Computed values

Within PBEsol, brannerite-type CdO6V2 in C2/m ((010)-plane biaxial strain: +3%, cell clamped out of plane) is found to have a directionally averaged hole effective mass (harmonic mean) of 1.304 m0, a strain energy Es of 8.912 meV per atom and a mean in-plane stress σ∥ (positive = tensile) of 3.527 GPa.
Within PET-OMat-S (machine-learned potential), B2 HfOs (remark: without LO-TO splitting) is found to have a top zone-centre optical mode of 145 cm^-1.
Al2HgS4 in I-4 (at a pressure of 2 GPa) was studied in PBEsol, where its calculated bandgap equals 2.3 eV.
Al2NP in R3m (ε_biax = +2% in the (0001) plane) was studied in LDA, where its volume per atom equals 15 Å^3/atom.
Within HSE06, a 2D form of Se4VZr (in-plane εxx = εyy = +1.2%) is found to have a calculated bandgap of 0.0 eV.
In the lab, AlGaO3 (alloy, R-3c) shows a band gap of 6.45 eV (film, XPS energy-loss onset). Within LDA, AlGaO3 in R32 is found to have a calculated Eg^dir of 4.276 eV.
Ba2O6SnTi in P4/mmm was studied in r²SCAN, where its calculated bandgap equals 2.2 eV.
HfMoP2 in P-3m1 was studied in PBE, where its a-axis lattice constant equals 3.316 Å, its c-axis lattice parameter equals 6.758 Å, its mass density equals 8.678 g/cm3 and its average nearest-neighbor distance ⟨dNN⟩ equals 2.521 Å.
Experiment gives NbO4Y (C2/c) a volume of 12.36 Å³/atom (diffraction). Within SCAN, NbO4Y in P-4m2 is found to have a volume per atom of 12 Å^3/atom.
NRuW in P4/nmm (uniaxial strain ∥ [100]: -2.4%) was studied in PBEsol, where its calculated bandgap equals 0.0 eV.
CaHF in F-43m (on the lattice of CdHF) was studied in GW (G0W0 from PBE), where its calculated bandgap equals 8.0 eV.
Within rVV10, WMoSe2Te2 in P-6m2 (+2.25% uniaxial strain along [1-100], other dimensions held) is found to have a strain energy Es of 5.125 meV per atom and a uniaxial stress σ (positive in tension) of 2.981 GPa.
Within PBEsol, CoCrO4Pt2 in P-1 (ε_biax = +2.4% in the (010) plane) (remark: doubtful) is found to have a strain energy Es of 15.58 meV per atom.
CdGeO4Sn2 in Cm (at a pressure of 4.5 GPa) was studied in optB88-vdW, where its calculated bandgap equals 0.8 eV.
Within PET-MAD-S 1.6 (machine-learned potential), CdSe4Y2 in P-6m2 (at a pressure of 1.5 GPa) is found to have a ΔH relative to P3m1 of -77.30 meV per atom.
ordered Cd0.5Zn0.5S0.75Se0.25 in P3m1 (ε_biax = +1% in the (0001) plane) was studied in PBE, where its calculated bandgap equals 0.9 eV.